First-principles data

FePd₈ in I4/mmm | DFT-r2SCAN | density: 11.38 g/cm³ | energy above competing phases: -8 meV/atom | cohesive energy: 4.26 eV/atom | states at Fermi level: 0.76 per eV per atom
Ruddlesden-Popper Ba2PbO4 in I4/mmm | DFT-r2SCAN | volume: 17.8 Å³ per atom; vs experiment: volume = 17.44 Å³/atom (diffraction)
CaTi₂O₅ in Pbam | r2SCAN+rVV10 | volume: 11.7 Å³ per atom
delafossite AgInO₂ in R3̄m | r2SCANh | theoretical band gap: 1.50 eV; vs experiment: band gap = 2.05 eV (3-layer polytype, powder, diffuse reflectance)
Cd₂ZnTe₃ in Imm2 | DFT-HSE06 | theoretical band gap: 1.64 eV
CaMg14FeO16 in Pmmm | r2SCAN+U | density: 3.70 g/cm³ | energy above competing phases: 42 meV/atom
Hf3MoN6 in Cmc21 | DFT-r2SCAN | volume: 12.1 Å³ per atom
Sc5NCl8 in C2/m, (40-1) surface | DFT-r2SCAN | surface energy: 0.20 J/m²